At the r2SCAN+rVV10 level, gold(I) iodide (AuI) (P4₂/ncm) shows a volume per atom of 32 Å^3/atom. In experiments on it, the volume is 32.48 Å³/atom (diffraction).

According to PBEsol, tin carbide (SnC) (I-4m2) has an E_form of 1.2 eV per atom.

At the MACE-MPA-0 (machine-learned potential) level, ordered ZnIn₀.₅Al₁.₅ (Fmm2) shows a Voigt–Reuss–Hill shear modulus of 11.12 GPa and a Young's modulus E in the Hill approximation of 31.36 GPa.

At the LDA level, InGa₂AlSe₄ (P3m1) (+2% biaxial strain in (0001), no Poisson relaxation) shows an electron effective mass of 0.08 m_e.

At the PBEsol level, Zr4Pt3NiGe4 (R3m) shows a volume per atom of 19 Å^3/atom.

At the PBEsol level, Al₃PAs₂ (P3m1) (external pressure of 1 GPa) shows a softest optical mode frequency at q = 0 (negative if unstable) of 63.96 1/cm and an orientationally averaged electronic relative permittivity εr,∞ of 9.057.

At the PET-MAD-S 1.6 (machine-learned potential) level, PbZnSeTe (R3m) shows a volume per atom of 29 Å^3/atom.

At the r2SCAN level, In₄PN₃ (P-43m) shows a calculated band gap of 0.0 eV.

According to HSE06, In₄PAsSb₂ (P3m1) (-0.75% isotropic strain within the (0001) plane) has a calculated band gap of 0.0 eV.

At the PET-MAD-S 1.6 (machine-learned potential) level, HgZn₂Sn₃P₆ (P-4m2) (+1% isotropic strain within the (110) plane) shows an E_strain of 1.242 meV per atom and a ⟨σ∥⟩ (tension positive) of 0.873 GPa.

At the r2SCAN level, cubic perovskite lanthanum aluminate (+2% isotropic strain within the (111) plane) shows an E_strain of 12.73 meV per atom and a ⟨σ∥⟩ (tension positive) of 9.062 GPa.

According to LDA, GeSiO4 (Cmmm) (+3% biaxial strain in the (001) plane, other dimensions held) has an E_strain of 24.84 meV per atom and a ⟨σ∥⟩ (tension positive) of 14.34 GPa.

According to PBE, CsKH₆SnO₆ (R3) has an electron effective mass of 0.44 m_e.

According to PBEsol, KAgSiF6 (F-43m) has an electron effective mass of 0.61 m_e.

At the LDA level, sinoite (disilicon dinitride oxide) shows a volume per atom of 12 Å^3/atom. Measurements on it find a volume of 11.76 Å³/atom (diffraction).

According to PBE+D3, cadmium oxide (CdO) (Fm-3m) has a volume per atom of 14 Å^3/atom. As measured, it has a volume of 12.94 Å³/atom (diffraction).

According to SevenNet-l3i5 (machine-learned potential), MgAlCH (P4/mmm) has a softest optical mode frequency at q = 0 (negative if unstable) of -585.9 1/cm.

At the r2SCAN level, Ta₂NbCN₂ (Pm) (ε_[010] = +2.25%, uniaxial) shows a volume per atom of 12 Å^3/atom.

According to MACE-MPA-0+D3(BJ) (machine-learned potential), SrBaTi₂O₆ (Pmm2) has a volume per atom of 13 Å^3/atom.

At the PBEsol+D3 level, In₂Ga₂SSe₃ (P3m1) shows a calculated band gap of 0.4 eV.

At the HSE06 level, In₄Te₂SeS (P3m1) (-1% isotropic strain within the (0001) plane) shows a calculated Eg^dir of 0.730 eV.

According to LDA, LaYTe₆ (Amm2) (+1% biaxial strain in (001), no Poisson relaxation) (remark: doubtful) has a density of states N(E) averaged over approximately EF ± 0.2 eV of 0.298 states/eV per atom.

According to SCC-DFTB (tight binding), lonsdaleite (C) (P63/mmc) (+2% biaxial strain in the (0001) plane, other dimensions held) (remark: without LO-TO splitting) has a highest Γ-point phonon frequency of 1336 1/cm. Measurements on unstrained C (diamond, Fd-3m) find a highest zone-centre phonon of 1332.3 cm⁻¹ (Raman).

At the r2SCAN+D3(BJ) level, GaB₇N₈ (Imm2) shows a mh* (harmonic average over directions) of 0.784 m_e.

At the SevenNet-l3i5 (machine-learned potential) level, PbLiOF (P4/nmm) shows a softest optical mode frequency at q = 0 (negative if unstable) of -94.62 1/cm.

At the PW91 level, Ge₆STe₅ (P1) (+1.5% isotropic strain within the (001) plane) shows a mh* (harmonic average over directions) of 0.173 m_e.

At the PBE level, InGa₂Al₂As₅ (Cm) (+2% isotropic strain within the (001) plane) shows a mh* (harmonic average over directions) of 0.072 m_e, an E_strain of 6.587 meV per atom and a ⟨σ∥⟩ (tension positive) of 2.127 GPa.

According to AM05, In2PN (P3m1) has a volume per atom of 21 Å^3/atom.

At the PET-MAD-S 1.6 (machine-learned potential) level, A-type scandium oxide (ε_[11-20] = +2.4%, uniaxial) shows an E_strain of 0.607 meV per atom and a uniaxial stress (+ tensile, − compressive) of 0.950 GPa.

At the revPBE level, Ta₃SnS₆ (P6₃/mcm) (-3% isotropic strain within the (0001) plane) shows a density of states N(E) averaged over approximately EF ± 0.4 eV of 0.278 states/eV per atom.

According to PBE, Ga₂AlSb₃ (I-4m2) has a volume per atom of 30 Å^3/atom.

According to LDA, FePO4 (Cmcm) has a calculated band gap of 0.0 eV.